Computed values

Task: estimate the r²SCAN result for Sr2FeTaO6 (Fm-3m) (remark: doubtful: two programs disagree under PBEsol).
Answer: bulk modulus K 177 GPa

Task: estimate the HSE result for ZnS (#156) (at 2 GPa).
Answer: calculated minimum direct band gap 3.402 eV
Experiment gives ZnS (zincblende, F-43m) at ambient pressure a band gap of 3.54 eV (300 K, direct).

Q: What does r²SCAN give for Ga2In2PSb3 (#115) (on the lattice of In2Al2PSb3)?
A: The modulus of rigidity (Hill average) is 29.85 GPa, the VRH Young's modulus is 74.85 GPa, the C11 is 95.45 GPa, the C12 is 19.82 GPa, the C13 is 36.81 GPa and the C33 is 78.48 GPa.

Q: What does r²SCAN give for AlGa2As3 (#119) (+1.2% biaxial strain in the (001) plane)?
A: The lowest optical-branch frequency at the BZ center (negative for an imaginary mode) is 79.50 cm⁻¹.

Task: estimate the HSE06+D3(BJ) result for In6Te2Se3S (#156).
Answer: enthalpy of formation -0.5 eV/atom

Q: What does r²SCAN give for Sn8GeC7 (#81)?
A: The ρ_calc is 5.512 g/cm^3, the average nearest-neighbor distance ⟨dNN⟩ is 2.000 Å, the cell length a is 5.318 Å, the c is 11.79 Å and the mean bond length between the C site and its 4 nearest neighbours is 2.129 Å.

Q: What does SevenNet-0 (machine-learned potential) give for Hf2La2O5Se2 (#139) (+1.5% biaxial strain in the (001) plane)?
A: The atomic volume is 19 Å3/atom.

Task: estimate the rev-vdW-DF2 result for Ta2CSeTe (#156).
Answer: density of states within about 0.2 eV of the Fermi energy 0.190 states/eV per atom, modulus of rigidity (Hill average) 50.57 GPa, VRH Young's modulus 120.9 GPa, C11 234.5 GPa, C12 41.58 GPa and C13 18.73 GPa

Q: What does r²SCAN+rVV10 give for PbGe5Se8 (#12) (on the lattice of Sn5PbSe8)?
A: The average nearest-neighbor distance ⟨dNN⟩ is 2.631 Å and the mean bond length between the Ge site and its 6 nearest neighbours is 2.830 Å.

Task: estimate the AM05 result for Li2SOH2 (#1) (P1 order with 58% unlike pairs) (remark: doubtful: it includes the strain energy of another functional's geometry).
Answer: enthalpy of formation -1.2 eV/atom

Q: What does r²SCAN give for Mn5Ge (#189)?
A: The density of states within about 0.2 eV of the Fermi energy is 0.749 states/eV per atom.

Task: estimate the WC result for LaCuO3 (Pm-3m).
Answer: density of states within about 0.2 eV of the Fermi energy 0.223 states/eV per atom

Q: What does SevenNet-l3i5 (machine-learned potential) give for Ag3LaSb2 (#164) (+1.12% shear strain between [1-100] and [11-20])?
A: The ΔE vs. the undeformed cell is 0.115 meV per atom and the shear stress is 0.138 GPa.

Task: estimate the PET-OMat-S (machine-learned potential) result for rhombohedral perovskite AlLaO3 (+1% biaxial strain in the (10-10) plane).
Answer: atomic volume 11 Å3/atom
As measured, unstrained AlLaO3 (R-3c) has a volume of 11.05 Å³/atom (diffraction).

Q: What does r²SCAN-L give for YHI2 (#194) (remark: doubtful: it includes the strain energy of another functional's geometry)?
A: The enthalpy of formation is -1.4 eV/atom.

Task: estimate the r²SCAN result for Ba3NiNb2O9 (P-3m1).
Answer: maximum spin magnetic moment on a single atom 1.687 μB
As measured, Ba3NiNb2O9 (P-3m1) has an ordered moment of 1.81 μB (for Ni, 2 K, neutron powder diffraction).

Task: estimate the r²SCAN result for CoGe (#194).
Answer: reflectivity at 589 nm 46.26 %, index of refraction at 589 nm 2.131, imaginary part of the refractive index at 589 nm 2.461, index of refraction at 193 nm 1.407 and imaginary part of the refractive index at 193 nm 2.597

Task: estimate the EAM (force field) result for Al6NiPtTi4 (#44) (+1% biaxial strain in the (001) plane).
Answer: ΔE vs. the undeformed cell 0.963 meV per atom and mean in-plane stress (negative in compression) 0.913 GPa

Q: What does r²SCAN give for Ag2CdSiSe2Te2 (Fmm2) (+2% biaxial strain in the (001) plane)?
A: The ΔE vs. the undeformed cell is 3.078 meV per atom and the mean in-plane stress (negative in compression) is 0.878 GPa.

Task: estimate the rigid-ion Morse (force field) result for Ti2Al2O7 (#15) (at 3 GPa).
Answer: atomic volume 12 Å3/atom

Task: estimate the r²SCAN result for Cd3Zn5Se4Te4 (R3m) (-0.75% uniaxial strain along [0001]).
Answer: atomic volume 28 Å3/atom

Q: What does PBEsol+SOC give for MgCu2-type Ni2Pu?
A: The total magnetic moment per atom is 1.5 μ_B/atom.

Q: What does r²SCAN give for Be2Ag4SiGeTe8 (Amm2)?
A: The atomic volume is 29 Å3/atom.

Q: What does SevenNet-l3i5 (machine-learned potential) give for InAlCu2O4 (#166)?
A: The atomic volume is 12 Å3/atom.

Q: What does HSE give for Pt5ZnSi (P4/mmm)?
A: The lowest optical-branch frequency at the BZ center (negative for an imaginary mode) is 59.17 cm⁻¹.

Q: What does MACE-MPA-0 (machine-learned potential) give for AgPd8Ge2 (#12)?
A: The bulk modulus K is 131 GPa.

Q: What does PET-OMAD-S (machine-learned potential) give for InAs4Al2N7 (#160) (remark: without LO-TO splitting)?
A: The highest-frequency Γ mode without LO–TO splitting is 774 cm⁻¹.

Task: estimate the r²SCAN+D3(BJ) result for SiH3Cl (#36).
Answer: calculated electronic band gap 6.0 eV

Q: What does r²SCAN+rVV10 give for C7H10Se5 (#1) (remark: doubtful)?
A: The hole effective mass (harmonic mean over directions) is 2.035 m₀.

Task: estimate the MS2 result for SrMn2Te3 (P-3m1) (remark: not the ground state; doubtful: it includes the strain energy of another functional's geometry).
Answer: enthalpy of formation -0.7 eV/atom

Q: What does r²SCAN give for A15 V3Pd (Pm-3n) (+3.6% shear strain between [110] and [001])?
A: The density of states within about 0.2 eV of the Fermi energy is 1.490 states/eV per atom, the ΔE vs. the undeformed cell is 3.740 meV per atom and the shear stress is 2.490 GPa.

Task: estimate the MACE-MPA-0 (machine-learned potential) result for Ba2AuN (Cmcm) (+1% biaxial strain in the (001) plane).
Answer: ΔE vs. the undeformed cell 1.180 meV per atom and mean in-plane stress (negative in compression) 0.652 GPa